Task: estimate the r2SCAN result for CsInBrCl (R3m, No. 160).
Answer: r2SCAN band gap without spin-orbit coupling 3.05 eV

Task: estimate the r2SCAN result for Cs3Sc(AsO4)2 (P-3m1, No. 164).
Answer: r2SCAN band gap without spin-orbit coupling 4.62 eV

Task: estimate the r2SCAN result for CaP (P-6m2, No. 187).
Answer: r2SCAN band gap without spin-orbit coupling 0.57 eV

Task: estimate the r2SCAN result for BaAsN (P-6m2, No. 187).
Answer: r2SCAN band gap without spin-orbit coupling 0.10 eV

Q: What does r2SCAN give for Sr2InNbO6 (P21/c, No. 14)?
A: The r2SCAN band gap without spin-orbit coupling is 4.22 eV.

Task: estimate the r2SCAN result for SrCrO4 (Cmcm, No. 63).
Answer: r2SCAN band gap without spin-orbit coupling 2.78 eV
In experiments on SrCrO4 (monazite-type, P21/c), the band gap is 2.45 eV (optical absorption).

Task: estimate the r2SCAN result for C5H8ClNO3 (P212121, No. 19).
Answer: r2SCAN band gap without spin-orbit coupling 4.81 eV

Task: estimate the r2SCAN result for Cs2RbAu3 (P4/mmm).
Answer: r2SCAN band gap without spin-orbit coupling 1.02 eV

Task: estimate the r2SCAN result for CsLiY2S4 (Cmcm).
Answer: r2SCAN band gap without spin-orbit coupling 2.32 eV

Q: What does r2SCAN give for BaP (Pbca, No. 61)?
A: The r2SCAN band gap without spin-orbit coupling is 0.85 eV.

Q: What does r2SCAN give for ZnGe(SO4)3 (R3c)?
A: The r2SCAN band gap without spin-orbit coupling is 3.67 eV.

Task: estimate the r2SCAN result for NaCd4P3 (R-3m, No. 166).
Answer: r2SCAN band gap without spin-orbit coupling 0.39 eV
In experiments on NaCd4P3 (R-3m), the band gap is 1.0 eV (nanostructure, diffuse reflectance).

Task: estimate the r2SCAN result for LiSnCl3 (R3c).
Answer: r2SCAN band gap without spin-orbit coupling 4.04 eV

Q: What does r2SCAN give for C14H13NO3S (P-1, No. 2)?
A: The r2SCAN band gap without spin-orbit coupling is 2.90 eV.

Task: estimate the r2SCAN result for AsSe (P212121, No. 19).
Answer: r2SCAN band gap without spin-orbit coupling 0.88 eV
As measured, AsSe (amorphous) has an optical gap of 1.55 eV (298 K, glass; edge at 15% transmission, 0.178 cm thick (absorption about 8 cm-1), optical transmission).

Q: What does r2SCAN give for PbSe2 (C2/m, No. 12)?
A: The r2SCAN band gap without spin-orbit coupling is 0.66 eV.